Calculated properties

At the HSEsol level, Cr1 Mo1 O5 S1 (Pm) (-0.5% equibiaxial strain in (001)) shows a theoretical smallest direct gap of 2.212 eV.

At the PBE+U level, Eu1 Fe6 Ga2 Ge4 (P6/mmm) shows a volume of 14.3 Å³/atom.

According to Tersoff (force field), SiGe (I-4m2) (-0.8% biaxial strain in the (001) plane) (remark: without LO-TO splitting) has a highest zone-center phonon of 514 cm-1. Experiment gives Si0.5Ge0.5 (diamond-type random alloy, Fd-3m) a highest zone-centre phonon of 490 cm⁻¹ (film, 300 K, Raman scattering).

At the PBE level, La2TiFeO6 (P4/mmm) shows a density of states within about 0.2 eV of the Fermi level of 0.306 states/eV per atom, a spin polarisation near the Fermi level of -41.54 % and a largest spin moment on one atom of 2.816 μB.

At the PET-OMat-S (machine-learned potential) level, NaMnAs (P4/nmm) shows a formation energy of -0.33 eV/atom.

According to PBEsol, B20 CoGe (P213) has a formation energy of -0.30 eV/atom.

At the revPBE+D3(BJ) level, C2 Ge1 Sn3 (P3m1) (-1.2% equibiaxial strain in (0001)) shows a theoretical band gap of 0.00 eV.

According to PBEsol, Mg1 O5 Zr2 (Cmcm) (at 5 GPa) (remark: doubtful) has a hole mass (harmonic mean over directions) of 1.148 m_e.